ZrSiC2 (P63mc, no. 186) / GGA-PBE / lowest optical phonon at the zone centre (negative if imaginary) 15.27 cm⁻¹
Ga4AlBSb6 (Cm, no. 8) / MACE-MPA-0 (machine-learned potential) / lowest optical phonon at the zone centre (negative if imaginary) 47.96 cm⁻¹
SrIn2As2 (P63/mmc) / GGA-PBEsol / lowest optical phonon at the zone centre (negative if imaginary) 31.41 cm⁻¹
PbHgSeTe (R3m, no. 160) / PET-MAD-S 1.6 (machine-learned potential) / lowest optical phonon at the zone centre (negative if imaginary) 43.32 cm⁻¹
ordered ZnS0.5Te0.5 (P3m1, no. 156), (11-20) biaxial strain, ε = -2.25% / r²SCAN / lowest optical phonon at the zone centre (negative if imaginary) 49.46 cm⁻¹
lithium hydrogen difluoride (R-3m, no. 166) / GGA-PBE / lowest optical phonon at the zone centre (negative if imaginary) 148.6 cm⁻¹ / mean electronic relative permittivity 1.898 / long-wavelength refractive index (mean over directions) 1.378 / birefringence (extraordinary less ordinary index) 0.099 [experiment: refractive index 1.408 (at 589 nm, greatest principal value)]
FePtNi2 (P-3m1, no. 164) / EAM (force field) / lowest optical phonon at the zone centre (negative if imaginary) 72.65 cm⁻¹
In3Ag5O4 (Cm, no. 8) / MACE-MPA-0 (machine-learned potential) (remark: doubtful: it relaxed to a cell whose proportions differ from the given one's by over 8%) / lowest optical phonon at the zone centre (negative if imaginary) -35.06 cm⁻¹
ordered Ge0.125Si0.875 (Amm2, no. 38), at p = 1.5 GPa / PET-OMAD-S (machine-learned potential) / lowest optical phonon at the zone centre (negative if imaginary) 77.34 cm⁻¹
SrBiO2I (Cmcm, no. 63), [100] axis strained by -1.5%, remaining dimensions unchanged / GGA-PBEsol / lowest optical phonon at the zone centre (negative if imaginary) 60.89 cm⁻¹
zinc-blende gallium(III) phosphide (F-43m, no. 216), (001) biaxial strain, ε = -1% / PET-OMat-S (machine-learned potential) / lowest optical phonon at the zone centre (negative if imaginary) 350.1 cm⁻¹
rhombohedral elemental antimony (R-3m, no. 166) / GGA-PBEsol / lowest optical phonon at the zone centre (negative if imaginary) 90.44 cm⁻¹
α-cristobalite silicon dioxide (P41212, no. 92) / GGA-PBE / lowest optical phonon at the zone centre (negative if imaginary) 38.91 cm⁻¹ / mean electronic relative permittivity 2.220 [experiment: electronic permittivity 2.211 (in the basal plane)]
zinc-blende carborundum, [001] axis strained by +2.4%, remaining dimensions unchanged / RPBE / lowest optical phonon at the zone centre (negative if imaginary) 746.4 cm⁻¹
ordered Ge2.5Si0.5N4 (I-4, no. 82) / PET-OMat-S (machine-learned potential) / lowest optical phonon at the zone centre (negative if imaginary) 153.4 cm⁻¹
CrMnAs2 (Pnnm, no. 58) / SevenNet-l3i5 (machine-learned potential) / lowest optical phonon at the zone centre (negative if imaginary) -69.95 cm⁻¹